First-principles data

* B20 CoSi in P2₁3, No. 198: PET-OMat-S (machine-learned potential) cell volume per atom 10.9 Å³ per atom
* TaMo2CN2 in Amm2: DFT (LDA) N(E) within ~0.2 eV of EF 0.373 states/eV per atom
* Ag₆InSn in P4/mmm, No. 123: revPBE cell volume per atom 20.0 Å³ per atom
* MoSe₄W, atomically thin sheet, under an in-plane biaxial strain of +1%: GLLB-SC hole effective mass (harmonic mean over directions) 0.483 m_0
* cubic GeTe in Fm3̄m, No. 225, +1.5% equibiaxial strain in (001): DFT-PBE calculated band gap Eg 0.46 eV [experiment: unstrained GeTe (amorphous): optical gap 0.5 eV (300 K, photon energy where absorption coefficient is 100 cm-1, optical absorption)]
* beta-Si3N4 in P63/m, at 6 GPa: optB88-vdW effective mass of electrons 0.50 m_0 [experiment: Si3N4 (amorphous): electron mass 0.5 m_e (film, approximate value)]
* MgZn2S3 in Cc: PET-OMat-S (machine-learned potential) energy difference ΔE with respect to the Imm2 ordered configuration -0.299 meV/atom
* LaOs₄Sb₁₂ in Im3̄, No. 204, P = 2 GPa: DFT-r2SCAN unit-cell edge length a 9.312 Å, volumetric mass density 9.710 g/cm³, average distance from each atom to its closest neighbor 2.676 Å, minimum first-shell distance around Os 2.625 Å, longest Os–neighbour distance in the first coordination sphere 2.625 Å, relative volume change -1.746 % [experiment: LaOs4Sb12 (Im-3) at ambient pressure: a = 9.303 Å (X-ray diffraction)]
* Ge₃Si₇ in Imm2, No. 44: DFT (LDA) cell volume per atom 20.2 Å³ per atom
* LuO₃Y in P3m1, No. 156, uniaxial [0001] strain of +2.4%: AM05 E_strained − E_unstrained 2.999 meV/atom, σ (uniaxial, tension positive) 3.260 GPa
* CoNiSi₂Ta in I4̄m2, No. 119: DFT-PBEsol cell volume per atom 12.5 Å³ per atom
* half-Heusler NiSbTb in F4̄3m, No. 216: LAK net magnetic moment μ 2.00 μ_B/atom